Experiment gives LaCoO3 (perovskite, R-3c) a band gap of 0.8 eV (approximate value). When cubic lanthanum cobaltite (Pm-3m, no. 221) is calculated with DFT (PBE), the calculated Eg is 0.0 eV. We ran HSE06@PBE on monoclinic sodium azide (pressure: 1.5 GPa) and found that its calculated Eg is 5.4 eV. We ran HSEsol on a freestanding sheet of WMoS4 (remark: doubtful: the step to a band edge, which was taken from another method's bands, may not hold here) and found that its calculated Eg is 0.3 eV. When trigonal LaAl3O6 (P3m1, no. 156) is calculated with HSE06 hybrid DFT, the calculated Eg is 3.8 eV. Experimentally, LaLuO3 (Pnma) has an optical gap of 5.6 eV (at an unstated temperature, on a single crystal). We ran DFT (PBE) on rhombohedral lanthanum lutetium oxide (LaLuO3) (R-3c, no. 167) and found that its calculated Eg is 3.9 eV. We ran r2SCAN0 on TaVO5 (P2/m) and found that its calculated Eg is 2.6 eV. Experiment gives LaBr3 (P63/m) a band gap of 5.9 eV. We ran DFT (PBEsol) on hexagonal lanthanum bromide (P6_3/m, no. 176) and found that its calculated Eg is 3.2 eV. We ran DFT (PBEsol) on Cd3TeO6 (P21/c) (-3% biaxial strain in the (010) plane) and found that its calculated Eg is 0.6 eV. When tetragonal ScBa2NbO6 (P4/mmm, no. 123) (+4.5% (001) biaxial strain, out-of-plane dimension fixed) is calculated with DFT (PBEsol) (remark: doubtful), the calculated Eg is 0.6 eV. We ran PBE0@PBE on cubic Cs3LuBr6 (Fm-3m, no. 225) (pressure: 1 GPa) and found that its calculated Eg is 6.1 eV. Experimentally, ZnSe (F-43m) has a band gap of 2.58 eV (sphalerite, at Γ). When zinc-blende ZnSe is calculated with GW (G0W0@PBEsol), the calculated Eg is 2.3 eV. We ran r2SCAN meta-GGA on orthorhombic BaPd2SbBi (Pmm2, no. 25) ((001)-plane biaxial strain: +2.4%) and found that its calculated Eg is 0.0 eV. When monoclinic SnPtS4 (C2/m, no. 12) ((100)-plane biaxial strain: +1%) is calculated with PBE+D3(BJ), the calculated Eg is 0.5 eV. In the lab, unstrained Nb2O5 (phase not stated) shows a band gap of 3.49 eV. When orthorhombic niobium(V) oxide (Nb2O5) (Cmmm, no. 65) (uniaxially strained by +2.4% along [100]) is calculated with revPBE, the calculated Eg is 1.4 eV. When K2RhF6 (P-3m1) is calculated with DFT (PBEsol), the calculated Eg is 0.0 eV. Experimentally, LiNbO3 (R3c) has a band gap of 4.0 eV (approximate value). When monoclinic lithium niobate (LiNbO3) (C2/c, no. 15) is calculated with PBE0@PBE, the calculated Eg is 6.3 eV. We ran PBE0 on tetragonal CdZnS2 (P-4m2, no. 115) and found that its calculated Eg is 3.3 eV. Measurements on BaTiO3 (tetragonal perovskite) at ambient pressure find a band gap of 3.2 eV (approximate value). When rhombohedral BTO (pressure: 5 GPa) is calculated with B3LYP, the calculated Eg is 4.1 eV. Experimentally, In0.75Ga0.25P (P63mc) has a band gap of 1.6 eV (nanostructure, 10 K, photoluminescence assigned to band-to-band emission). We ran HSEsol on In3GaP4 (P-43m) (on the lattice of In3GaAs4) and found that its calculated Eg is 0.6 eV. When rhombohedral Li2TaNbO6 (R-3, no. 148) ((0001)-plane biaxial strain: +1.5%) is calculated with DFT (PBE), the calculated Eg is 2.7 eV. When unstrained LaIn3 (AuCu3 type, Pm-3m) is measured, the band gap is 0 eV (a metal, no gap). We ran DFT (PBEsol) on cubic LaIn3 (Pm-3m, no. 221) (at the lattice parameters of LuIn3) and found that its calculated Eg is 0.0 eV. We ran DFT (PBEsol) on a sheet of PtSSe and found that its calculated Eg is 1.5 eV. We ran HSEsol on a freestanding sheet of WMoSe4 (in-plane uniaxial ε = +1.5%, ⊥ shortest lattice translation) and found that its calculated Eg is 1.9 eV. When In0.5Al0.5P (zincblende random alloy, F-43m) is measured, the smallest direct gap is 2.6 eV (film, low-temperature optical absorption). When InAlP2 (P-4m2) (+0.8% biaxial strain in the (001) plane) is calculated with GW (G0W0@PBE), the calculated Eg is 2.2 eV. When CdMg5Te6 (C2) (-1% uniaxial strain along [010]) is calculated with HSE06@PBE, the calculated Eg is 0.9 eV. When a freestanding sheet of Zn3CoBr8 is calculated with DFT-LDA, the calculated Eg is 0.0 eV. When InAlAsSb (P3m1) (on the lattice of GaAlAsSb) is calculated with rSCAN, the calculated Eg is 0.7 eV. When olivine-type lithium manganese arsenate (uniaxially strained by +1% along [001]) is calculated with HSE06 hybrid DFT (remark: not the ground state), the calculated Eg is 2.9 eV. We ran rSCAN on orthorhombic W2RuPt (Pmm2, no. 25) and found that its calculated Eg is 0.0 eV. We ran PW91 on tetragonal LiLaSb2O7 (I-4m2, no. 119) and found that its calculated Eg is 0.0 eV. Experiment gives Mo2Se3Te (alloy, P63/mmc) an optical gap of 1.42 eV (1 layer, photoluminescence peak). We ran PBE+D3(BJ) on trigonal Mo2Se3Te (P3m1, no. 156) (uniaxially strained by -0.5% along [11-20]) and found that its calculated Eg is 0.6 eV. In the lab, BC2N (phase not stated) shows a band gap of 2.1 eV (indirect, high-resolution EELS). When orthorhombic BC2N (Pmm2, no. 25) is calculated with PBE+D3, the calculated Eg is 1.7 eV.